Computed values

Mg2AuAg (Fm-3m), +3% biaxial strain in the (111) plane
functional: revPBE
average volume per atom: 19.6 Å³ per atom

3R-WS2, pressurized to 4.5 GPa
functional: GFN1-xTB (tight binding)
average volume per atom: 15.9 Å³ per atom
experiment: WS2 (R3m) at ambient pressure: volume = 17.74 Å³/atom (diffraction)

Sn2SSe (Pmn21)
functional: rev-vdW-DF2
average volume per atom: 26.0 Å³ per atom

cubic NiPt2 intermetallic (Fm-3m)
functional: r²SCAN
remark: doubtful
average volume per atom: 15.6 Å³ per atom